Simulation summary

| formula | symmetry | method | refractive index anisotropy (Δn) | real part of the refractive index | measured |
|---|---|---|---|---|---|
| strontium metaborate | Pbcn, #60 | r2SCAN, of the electrons alone, at long wavelengths | 0.135 | 1.633 | refractive index 1.65 (powder, at 589 nm, middle principal value, grain immersion) |
| tungsten trioxide | P21/c, #14 | r2SCAN, of the electrons alone, at long wavelengths | 0.314 | 2.289 | WO3 (phase not stated): refractive index 2 (at 2000 nm, thin-film databook value) |
| potassium hexafluoroplumbate | P-3m1, #164 | r2SCAN0, of the electrons alone, at long wavelengths | 0.021 | 1.446 | - |
| calcium peroxide | I4/mmm, #139 | r2SCANh, of the electrons alone, at long wavelengths | 0.060 | 1.751 | refractive index 1.895 (tetragonal, at 589 nm) |
| Ca2 O6 Sc1 Ta1 | P-1, #2 | r2SCAN, of the electrons alone, at long wavelengths | 0.030 | 2.086 | - |
| Ca2 Ge2 Li2 Se2 Sr1 Te4 | R-3m, #166 | r2SCAN, of the electrons alone, at long wavelengths | 0.499 | 3.018 | - |
| La2BeO4 | Pnma | r2SCAN, of the electrons alone, at long wavelengths | 0.085 | 1.965 | - |
| ZnTiMoO6 | R3 | r2SCANh, of the electrons alone, at long wavelengths | 0.395 | 2.211 | - |